First-principles data

| Compound | Symmetry | System | observed | Theory | Remark | Result |
|---|---|---|---|---|---|---|
| orthorhombic Sn2LiSe3 | Immm | - | - | r²SCAN+rVV10 | - | magnetization M 0.0 Bohr magnetons per atom |
| L10 TiGa | P4/mmm | - | - | r²SCAN+rVV10 | - | shear modulus G 84 GPa; E 207 GPa |
| trigonal SnLi2TeO6 | P-31c | - | SnLi2TeO6 (Pnn2): band gap = 4.0 eV | hybrid DFT (HSE06) | - | calculated band gap 4.6 eV |
| tetragonal In3ZnCa4 | P4/mmm | (110) face | - | DFT (r2SCAN) | on (110), nearest to In | energy of dissociatively adsorbed H2 with adjacent fragments, using the r²SCAN functional -0.58 eV |